DFT results

DFT-PBEsol run on Y2HfGeO7 [Cm], uniaxial [010] strain of +0.8% finished: volume = 15.0 Å³/atom
LAK run on HfTiV2O8 [Imm2] finished: density of states within about 0.4 eV of the Fermi level = 0.299 states/eV per atom, spin polarisation near the Fermi level = 99.98 %, largest spin moment on one atom = 1.090 μB
DFT-PBE run on Mg10TlAs [Amm2] finished: density of states within about 0.4 eV of the Fermi level = 0.389 states/eV per atom
DFT-PBEsol run on CuGaCd [Pmmm], -1.5% biaxial strain in the (001) plane (remark: doubtful) finished: strain normal to the (001) plane = 1.033 %
DFT-PBE run on Cs2MoZnF6 [Fm-3m] finished: volume = 23.9 Å³/atom
MACE-MPA-0 (machine-learned potential) run on HfZrCr2N4 [Pmm2] finished: energy of formation = -0.90 eV/atom
SevenNet-l3i5+D3(BJ) (machine-learned potential) run on Zn2HfSiO6 [R3] finished: bulk modulus = 218 GPa
PBE+U run on GeTiO3 [P4mm] finished: mean electronic relative permittivity = 5.921, long-wavelength refractive index (mean over directions) = 2.433, birefringence (extraordinary less ordinary index) = 0.025
GFN1-xTB (tight binding) run on InGaP2 [P3m1], under biaxial strain of +1.6% in the (0001) plane, other dimensions fixed finished: lowest optical phonon at the zone centre (negative if imaginary) = 57.05 cm⁻¹
DFT-PBE run on Al2PAs [R3m] finished: lowest optical phonon at the zone centre (negative if imaginary) = 90.37 cm⁻¹, mean electronic relative permittivity = 8.762
GW (G0W0@PBEsol) run on rutile-type silica finished: computed band gap = 8.45 eV; vs measured: optical gap 8.75 eV (single crystal, 290 K, optical absorption threshold)
LDA (VWN) run on CoAuSn8 [C222], uniaxial [100] strain of -1% finished: density of states within about 0.2 eV of the Fermi level = 0.391 states/eV per atom
hybrid DFT (HSE06) run on Ga2AlSbAs2 [P3m1] finished: computed smallest direct gap = 0.487 eV
DFT (LDA) run on PbCaZr2O6 [P4/mmm] finished: computed smallest direct gap = 2.916 eV
rev-vdW-DF2 run on ZrWO5 [Pm] finished: mean electron mass = 0.64 m_e
RPBE run on fcc nickel finished: volume = 11.2 Å³/atom; vs measured: volume 10.94 Å³/atom (diffraction)